Calculated properties

HfCrSi (space group Pnma) / r2SCAN meta-GGA / shear modulus G: 97 GPa / Young's modulus: 235 GPa
KCu4Se3 (space group P4/mmm) / GGA-PBEsol / shear modulus G: 17 GPa / Young's modulus: 45 GPa; vs measured: shear modulus = 13 GPa (polycrystal, from ultrasonic sound velocities)
K3Cd2SbO6 (space group C2/m) / r2SCAN meta-GGA / shear modulus G: 44 GPa / Young's modulus: 114 GPa
GeSi7 (space group P-43m) / r2SCAN meta-GGA / shear modulus G: 67 GPa / Young's modulus: 163 GPa
D019 yttrium trialuminide / r2SCAN meta-GGA / shear modulus G: 45 GPa / Young's modulus: 113 GPa
KAu(SO4)2 (space group C2/c) / r2SCAN+rVV10 / shear modulus G: 18 GPa / Young's modulus: 45 GPa
Mn4RuGa5 (space group P4/mmm) / r2SCAN meta-GGA / shear modulus G: 48 GPa / Young's modulus: 124 GPa
GeSe2 (space group R-3m) / r2SCAN+rVV10 / shear modulus G: 22 GPa / Young's modulus: 55 GPa; vs measured: GeSe2 (amorphous): shear modulus = 10 GPa, Young's modulus = 27.5 GPa
Sr2Nb5O9 (space group P4/mmm) / GGA-PBEsol / shear modulus G: 105 GPa / Young's modulus: 267 GPa
La2CoO4 (space group P4_2/ncm) / r2SCAN+U / shear modulus G: 40 GPa / Young's modulus: 109 GPa
Li2SrAg2 (space group P4/mmm) / r2SCAN meta-GGA / shear modulus G: 13 GPa / Young's modulus: 35 GPa
monoclinic Gd2MoO6 / r2SCAN+U+rVV10 / shear modulus G: 57 GPa / Young's modulus: 148 GPa